Computed values

Compound; Space group; System; Theory; Remark; Result; measured
MoGeSi; I4mm; Cu substituting for Ge, 20% Cu; DFT (PBE); -; "unit-cell edge length a 3.248 angstrom; lattice parameter c 8.183 angstrom; average distance from the dopant site to its 10 nearest neighbors 2.656 angstrom; relative variation of the volume per atom -0.660 %"; -
MnSe; R-3m, No. 166; chlorine substituting for selenium (ClSe), 1 in 14; DFT (PBEsol); -; "unit-cell edge length a 3.735 angstrom; lattice parameter c 9.182 angstrom; average distance from the dopant site to its 6 nearest neighbors 2.805 angstrom; relative variation of the volume per atom -0.454 %"; -
GeSiO4; P321; -; DFT (PBE); -; "unit-cell edge length a 5.163 angstrom; lattice parameter c 8.955 angstrom; density ρ 2.647 g cm⁻³"; -
Zn2GaAl3O8; R-3m; N substituting for O (next to 2 Al, 1 Ga and 1 Zn), 1 in 16; DFT (PBEsol); -; "unit-cell edge length a 5.747 angstrom; lattice parameter c 14.33 angstrom; average distance from the dopant site to its 4 nearest neighbors 1.947 angstrom; relative variation of the volume per atom 0.472 %"; -
ZrSnS2Se2; Pm, No. 6; -; PBE+D3(BJ); -; "unit-cell edge length a 5.927 angstrom; b-axis length 3.692 angstrom; lattice parameter c 6.557 angstrom; density ρ 5.001 g cm⁻³; mean NN distance 2.581 angstrom; angle between the a and c axes of the conventional cell 91.46 deg"; -
MnP; -; slab model of the (100) surface, about 8 Å thick; DFT (PBE); -; "unit-cell edge length a 3.159 angstrom; b-axis length 5.844 angstrom; mean NN distance 2.294 angstrom; thickness excluding van der Waals radii 7.247 angstrom"; -
Sc3InN4; P4/mmm; Cd substituting for In, 1 in 4; DFT (PBE); -; "unit-cell edge length a 3.212 angstrom; lattice parameter c 9.256 angstrom; average distance from the dopant site to its 6 nearest neighbors 2.366 angstrom; relative variation of the volume per atom 0.310 %"; -
w-BN; P6_3mc, No. 186; -; DFT (PBEsol); -; "unit-cell edge length a 2.542 angstrom; lattice parameter c 4.205 angstrom"; a = 2.55 Å (wurtzite, 300 K)
RbCl; R-3m, No. 166; barium substituting for rubidium (BaRb), under +1% of biaxial strain in the (111) plane, 6.25% Ba; DFT (PBE); -; "unit-cell edge length a 5.713 angstrom; average distance from the dopant site to its 8 nearest neighbors 3.284 angstrom; relative variation of the volume per atom 2.170 %"; -
WMoGeSi3; P4mm, No. 99; lead substituting for germanium (PbGe), 1 in 4; DFT (PBE); -; "unit-cell edge length a 3.277 angstrom; lattice parameter c 8.122 angstrom; average distance from the dopant site to its 10 nearest neighbors 2.800 angstrom; relative variation of the volume per atom 3.251 %"; -
TiPdGe; P-62m, No. 189; tin substituting for germanium (SnGe) (next to 6 Pd and 3 Ti), 1 in 9; DFT (r2SCAN); -; "unit-cell edge length a 6.627 angstrom; lattice parameter c 3.763 angstrom; average distance from the dopant site to its 9 nearest neighbors 2.704 angstrom; relative variation of the volume per atom 2.119 %"; -
Cu5ZnS4Te2; P3m1, No. 156; antimony substituting for tellurium (SbTe) (5-fold site), 1 in 6; DFT (PBE); -; "unit-cell edge length a 3.842 angstrom; lattice parameter c 19.56 angstrom; average distance from the dopant site to its 5 nearest neighbors 2.624 angstrom; relative variation of the volume per atom -0.991 %"; -
In2TeSe; R3m, No. 160; -; PBE+D3(BJ); -; "unit-cell edge length a 4.189 angstrom; lattice parameter c 50.74 angstrom; density ρ 5.636 g cm⁻³; mean NN distance 2.755 angstrom; mean interlayer d-spacing 8.456 angstrom"; -
TiTaMo4; Amm2, No. 38; -; DFT (PBE); -; "unit-cell edge length a 4.489 angstrom; b-axis length 3.188 angstrom; lattice parameter c 13.55 angstrom"; -
W3Ge2Si4; -; slab model of the (100) surface, about 12 Å thick ({112} on the underlying tetragonal axes); DFT (LDA); -; "unit-cell edge length a 4.555 angstrom; b-axis length 4.556 angstrom; mean NN distance 2.509 angstrom; thickness excluding van der Waals radii 11.16 angstrom"; -
LiAsF6; R-3; -; DFT (PBEsol); -; "unit-cell edge length a 5.073 angstrom; lattice parameter c 13.19 angstrom"; a = 5.016, c = 13.028 Å (powder XRD)
MoP; P3m1, No. 156; selenium substituting for phosphorus (SeP), 1 in 18; DFT (r2SCAN); -; "unit-cell edge length a 3.246 angstrom; lattice parameter c 3.188 angstrom; average distance from the dopant site to its 6 nearest neighbors 2.513 angstrom; relative variation of the volume per atom 0.824 %"; -
hcp Co; -; zinc substitutional (ZnCo), 2.78% Zn; DFT (PBEsol); -; "unit-cell edge length a 2.461 angstrom; lattice parameter c 3.980 angstrom; average distance from the dopant site to its 12 nearest neighbors 2.484 angstrom; relative variation of the volume per atom 0.576 %"; -
GaN; Cmc2_1, No. 36; magnesium substituting for gallium (MgGa), under +1.2% of biaxial strain in the (11-20) plane, 1 in 16; DFT (LDA); -; "unit-cell edge length a 3.136 angstrom; b-axis length 5.531 angstrom; lattice parameter c 5.206 angstrom; average distance from the dopant site to its 4 nearest neighbors 2.037 angstrom; relative variation of the volume per atom 0.117 %"; -
GaAl4P5; Cm, No. 8; silicon substituting for aluminum (SiAl) (site 1 of 2), 1 in 12; DFT (r2SCAN); -; "unit-cell edge length a 6.712 angstrom; b-axis length 19.24 angstrom; lattice parameter c 3.854 angstrom; average distance from the dopant site to its 4 nearest neighbors 2.283 angstrom; relative variation of the volume per atom -1.190 %"; -
La2Ru6InSi3; Pmm2, No. 25; strontium substituting for lanthanum (SrLa) (next to 2 In, 2 La, 12 Ru and 4 Si), 1 in 4; DFT (PBEsol); -; "unit-cell edge length a 3.674 angstrom; b-axis length 5.602 angstrom; lattice parameter c 10.12 angstrom; average distance from the dopant site to its 20 nearest neighbors 3.465 angstrom; relative variation of the volume per atom 0.075 %"; -
Ge4Se3Te; -; gallium substituting for germanium (GaGe) (next to 2 Se and 1 Te) in a sheet, 1 in 16; DFT (PBEsol); doubtful: the k-mesh, or the interpolation on it, may be too coarse; "unit-cell edge length a 8.002 angstrom; b-axis length 8.192 angstrom; thickness excluding van der Waals radii 2.988 angstrom"; -
HfSiC2; P6_3mc, No. 186; gallium substituting for silicon (GaSi), under +0.8% of biaxial strain in the (0001) plane (on the ordered crystal's own axes), 1 in 8; DFT (PBEsol); -; "unit-cell edge length a 3.369 angstrom; lattice parameter c 10.68 angstrom; average distance from the dopant site to its 4 nearest neighbors 2.088 angstrom; relative variation of the volume per atom 0.263 %"; -
CdHg2Te3; P3m1, No. 156; iodine substituting for tellurium (ITe) (next to 4 Hg), 1 in 12; DFT (r2SCAN); -; "unit-cell edge length a 4.700 angstrom; lattice parameter c 11.41 angstrom; average distance from the dopant site to its 4 nearest neighbors 3.191 angstrom; relative variation of the volume per atom 2.628 %"; -